{"formula": "LiMnB4", "sg": "Immm", "xc": "DFT-r2SCAN", "cell volume per atom [A^3/atom]": 7.9}
{"formula": "Ca2MgPd2", "sg": "Immm", "xc": "DFT-r2SCAN", "cell volume per atom [A^3/atom]": 22.6}
{"formula": "Hf2TaGe2", "sg": "P4/mbm", "xc": "DFT-r2SCAN", "cell volume per atom [A^3/atom]": 17.8}
{"formula": "HgPSe2S", "sg": "P-1", "xc": "rev-vdW-DF2", "cell volume per atom [A^3/atom]": 24.7}
{"formula": "KBiO2", "sg": "Cm", "experiment": "KBiO2 (C2/c): volume 18.92 Å³/atom (diffraction)", "xc": "DFT-r2SCAN", "cell volume per atom [A^3/atom]": 17.9}
{"formula": "VO2(ClO2)", "sg": "Cc", "xc": "r²SCAN+rVV10", "cell volume per atom [A^3/atom]": 13.3}
{"formula": "La2MgGeO6", "sg": "R-3", "xc": "DFT-HSE06", "cell volume per atom [A^3/atom]": 11.7}
{"formula": "TaH2", "sg": "P63mc", "xc": "DFT-r2SCAN", "cell volume per atom [A^3/atom]": 7.7}
{"formula": "HfTiV2Ga2", "sg": "Amm2", "xc": "DFT-r2SCAN", "cell volume per atom [A^3/atom]": 15.8}
{"formula": "Li2H", "sg": "P-3m1", "xc": "rev-vdW-DF2", "cell volume per atom [A^3/atom]": 11.6}
{"formula": "NaUO3", "sg": "Pnma", "experiment": "volume 14.14 Å³/atom (diffraction)", "xc": "DFT-r2SCAN", "cell volume per atom [A^3/atom]": 14.1}
{"formula": "BaHfF6", "sg": "R-3", "xc": "DFT-r2SCAN", "cell volume per atom [A^3/atom]": 14.8}
{"formula": "Li3SrAlTe4", "sg": "Pnma", "xc": "DFT-r2SCAN", "cell volume per atom [A^3/atom]": 30.3}
{"formula": "LiIrPtAl", "sg": "F-43m", "xc": "DFT-r2SCAN", "cell volume per atom [A^3/atom]": 12.9}
{"formula": "LiAlSnSe4", "sg": "I-4", "xc": "DFT-r2SCAN", "cell volume per atom [A^3/atom]": 26.8}
{"formula": "Mg3ZnO4", "sg": "Cmmm", "xc": "DFT-HSE06", "cell volume per atom [A^3/atom]": 9.4}
{"formula": "YbInBi", "sg": "P4/nmm", "xc": "DFT-r2SCAN", "cell volume per atom [A^3/atom]": 29.1}
{"formula": "Zr2NbMoCl2", "sg": "P4mm", "xc": "vdW-DF3-opt2", "cell volume per atom [A^3/atom]": 19.5}
{"formula": "UV2O8", "sg": "Pban", "experiment": "UV2O8 (Pnma): volume 15.90 Å³/atom (diffraction)", "xc": "r²SCAN+rVV10", "cell volume per atom [A^3/atom]": 12.7}
{"formula": "ZrCu2Be3", "sg": "Cmmm", "xc": "DFT-r2SCAN", "cell volume per atom [A^3/atom]": 11.6}
{"formula": "NaBeSnF7", "sg": "P21/c", "xc": "r²SCAN+rVV10", "cell volume per atom [A^3/atom]": 13.5}
{"formula": "Na2GeSeCl2", "sg": "Pmn21", "xc": "r²SCAN+rVV10", "cell volume per atom [A^3/atom]": 22.6}
{"formula": "Al2ZrTe4Br2", "sg": "P-3m1", "xc": "r²SCAN+D4", "cell volume per atom [A^3/atom]": 33.1}
{"formula": "YSiB3O8", "sg": "P21/c", "xc": "DFT-r2SCAN", "cell volume per atom [A^3/atom]": 9.5}